According to PBEsol, Fe3Co4PtPd4 (Pmm2) has a computed E_gap of 0.00 eV.
According to rev-vdW-DF2, WMoSeTe3 (P3m1) has a length of lattice vector a of 3.477 Å, a c-axis lattice parameter of 13.81 Å, a calculated density of 8.517 g/cc, an average nearest-neighbor distance of 2.675 Å, a minimum first-shell coordination distance d_min of Se of 2.569 Å and a maximum distance from Se to its first-shell neighbors of 2.569 Å.
At the PBE level, body-centered cubic K shows a calculated density of 0.902 g/cc. As measured, K (Im-3m) has a density of 0.862 g/cm³ (at STP).
At the PET-MAD-S 1.6 (machine-learned potential) level, AuHF2 (P4/mmm) shows an E_f of -0.62 eV atom⁻¹.
At the r2SCAN+D4 level, AcCl3 (P63/m) (on the lattice of AcBr3) shows a conduction-band effective mass of 1.25 m0.
According to PBE, MgCdGa4O8 (F-43m) has a ν (Hill average) of 0.326, an isotropic aggregate VP of 6.525 km s⁻¹, a polycrystalline transverse sound velocity of 3.315 km s⁻¹ and a Debye characteristic temperature from elastic data of 491.1 K.
According to revPBE, AuCuO (Cmme) (at 1.5 GPa) has a computed minimum direct band gap of 0.208 eV.
At the r2SCAN level, RbNaCrO3 (Cmcm) shows a largest single-site spin moment (m_max) of 2.030 Bohr magnetons.
At the PET-MAD-S 1.6 (machine-learned potential) level, 1T-RhTe2 (ε_biax = -1.2% in the (0001) plane) shows a V/N of 24.5 Å³/atom. Measurements on unstrained RhTe2 (Pa-3) find a volume of 22.27 Å³/atom (diffraction).
At the HSE06@PBE level, RbNaHI (P4mm) (-1% [001] uniaxial strain) shows a computed minimum direct band gap of 4.594 eV.
At the optB88-vdW level, HfSSe (P3m1) (P3m1-ordered, unlike-pair fraction 50%) shows an energy per atom referenced to the P3m1-ordered phase with 25% unlike pairs of -3.375 meV atom⁻¹.
At the PET-OMat-S (machine-learned potential) level, BAlP2 (P3m1) shows an elastic tensor component C44 of 68.80 GPa, a ν (Hill average) of 0.204, an empirically estimated Vickers hardness of 11.29 GPa, an isotropic aggregate VP of 8.850 km s⁻¹, a polycrystalline transverse sound velocity of 5.398 km s⁻¹ and a Debye characteristic temperature from elastic data of 702.3 K.
According to PBEsol, La2FeAlO6 (P4/mmm) (at 8 GPa) (remark: doubtful) has a net magnetic moment μ of 0.24 μB per atom.
At the mBJ level, BiSb3Zr4O14 (R-3m) shows a computed minimum direct band gap of 2.901 eV.
At the PBE level, SnGeO3 (R32) shows an incompressibility of 135 GPa.
At the PET-OMat-S (machine-learned potential) level, Mn2CoNi (Pmmm) (-0.5% biaxial strain in the (001) plane) shows a V/N of 10.5 Å³/atom.
According to PBEsol, anti-K2NiF4-type Ca4Sb2O (ε_biax = +0.8% in the (001) plane) has a direction-averaged hole mass mh (harmonic mean) of 0.302 m0, a strain energy per atom of 1.050 meV atom⁻¹ and a mean in-plane stress (negative in compression) of 0.916 GPa.
According to PBE, AgCu2Al (F-43m) (at 6 GPa) has a length of lattice vector a of 5.995 Å, a calculated density of 8.075 g/cc, an average nearest-neighbor distance of 2.596 Å, a minimum first-shell coordination distance d_min of Al of 2.596 Å, a maximum distance from Al to its first-shell neighbors of 2.596 Å and a relative volume change of -4.391 %.
At the PBE level, BiPb2TaO6 (Fm-3m) shows a conduction-band effective mass of 0.34 m0.
According to r2SCAN, AgInSeS (I2_12_12_1) (cell parameters taken from AgGaSeS) has a conduction-band effective mass of 0.12 m0.
According to SevenNet-0 (machine-learned potential), B20 RuSi has a V/N of 13.0 Å³/atom.
At the r2SCAN level, SiGa (I-4m2) shows an electronic density of states near the Fermi level (within about 0.2 eV) of 0.379 states/eV per atom and a mean magnitude of the group velocity on the Fermi surface of 12.52 10⁵ m/s.
According to PET-OMat-S (machine-learned potential), CaMn2S3 (P-3m1) (remark: without LO-TO splitting) has a highest Γ-point phonon frequency of 302 cm-1.
According to PBE, InGaSbAs (R3m) has an electronic DOS g(EF) of 0.107 states/eV per atom.
According to mBJ, 2H-InAs (-1% [1-100] uniaxial strain) has a computed minimum direct band gap of 0.354 eV. When InAs (wurtzite, P63mc) is measured, the band gap is 0.48 eV (nanostructure, 10 K, polarized photocurrent spectroscopy).
At the PET-OMat-S (machine-learned potential) level, SnSi3C2Ge2 (Cm) (+0.5% biaxial strain in the (001) plane) shows a V/N of 16.8 Å³/atom.
At the LDA level, cubic CoZrF6 (Fm-3m) shows a spin polarisation near the Fermi level of -100 % and a largest single-site spin moment (m_max) of 2.666 Bohr magnetons.
At the revTPSS level, ScY2AlN4 (P-42m) shows a conduction-band effective mass of 0.32 m0.
At the LDA level, Sr2AsH (P4/mmm) (-3% biaxial (001) strain at constant perpendicular cell length) shows a strain energy per atom of 17.78 meV atom⁻¹ and a mean in-plane stress (negative in compression) of -4.059 GPa.
According to PBEsol, Pb2YNbO6 (Fm-3m) has a mean electronic dielectric constant ε∞ of 7.068, a static refractive index n(0) averaged over directions of 2.659 and an optical anisotropy Δn (ne − no) of 0.000.
At the r2SCAN level, In2NP (R-3m) shows an electronic density of states near the Fermi level (within about 0.2 eV) of 0.245 states/eV per atom and a mean magnitude of the group velocity on the Fermi surface of 7.091 10⁵ m/s.
At the PET-OMat-S (machine-learned potential) level, In4Ga2NAs5 (C2) shows an E_f of -0.15 eV atom⁻¹.